According to r2SCAN, MgPdPt2O6 (No. 65) has a r.m.s. amplitude of vibration of platinum parallel to the a axis at 298 K of 0.048 Å, a b-axis RMS displacement of Pt at 298 K of 0.052 Å, a u_rms,∥c(Pt, 298 K) of 0.049 Å, a r.m.s. amplitude of vibration of oxygen parallel to the a axis at 298 K of 0.067 Å, a b-axis RMS displacement of O at 298 K of 0.067 Å and a u_rms,∥c(O, 298 K) of 0.069 Å.
According to HSE06, SrHfGe2O7 (No. 5) has a high-frequency dielectric constant of 3.22, a n of 1.79, a birefringence Δn of 0.042, a sub-bandgap reflectance of 0.081 and an electronic part of the polarisability (α_el) of 15.4 Å³ per formula unit.
According to PBEsol on HSE06 bands, electrons in the conduction band of 4H-SiC (remark: The power factor isn't converged with the carriers' mesh of wavevectors) has a high-energy cut-off of the phonon spectrum of 121 meV.
According to r2SCAN, BaSrTiO4 (No. 107) (remark: without LO-TO splitting) has a highest-frequency Γ mode without LO–TO splitting of 551 1/cm.
According to r2SCAN+rVV10, Ba3BiO (No. 221) has an average on-site force constant of Ba of 55 N/m, an average on-site force constant of Bi of 46 N/m and an average on-site force constant of O of 56 N/m.
At the r2SCAN level, full-Heusler Pd2MnSb shows a saturation magnetic polarisation J_s of 0.78 T and a Fermi-level spin polarization of -8 %. When it is measured, the saturation moment per atom is 1.1 μB (powder).
At the r2SCAN and r2SCAN+rVV10 level, K3SbS4 (I-43m) (remark: signs depend on the cell's orientation) shows an ionic contribution to the electro-optic coefficient r41 of 0.85 pm/V.
According to r2SCAN+rVV10, SrPtSb (P-6m2) has a u_rms,∥c(Sr, 298 K) of 0.102 Å, an rms vibrational amplitude of strontium in a direction perpendicular to c at 298 K of 0.112 Å, a u_rms,∥c(Pt, 298 K) of 0.115 Å, an rms vibrational amplitude of platinum in a direction perpendicular to c at 298 K of 0.092 Å, a u_rms,∥c(Sb, 298 K) of 0.129 Å and an rms vibrational amplitude of antimony in a direction perpendicular to c at 298 K of 0.085 Å.
According to r2SCAN+U, Ni(O2)F (No. 20) (at 300 K) (remark: metallic, and in good metals electrons carry most of the heat; the lattice part leaves out scattering by electrons, so may be too high) has a lattice thermal conductivity along the a axis of 1.1 W m-1 K-1, a κ_L along b of 3.2 W m-1 K-1 and a κ_lat (c axis) of 2.3 W m-1 K-1.
At the r2SCAN level, cubic perovskite KMgH3 (at 300 K) shows a median free path of the heat carriers of 74 nm, a thermal-conductivity-weighted median phonon group velocity of 4.0 km s⁻¹ and a τ_median of heat-conducting phonons of 14 ps.
At the r2SCAN with spin–orbit coupling level, Ag3TaTe2Se2 (No. 35) shows an undoped Seebeck coefficient at 900 K of 438 uV/K.
According to r2SCAN, YPt4Au (No. 216) has an intrinsic resistivity at 300 K of 25.0 μΩ-cm.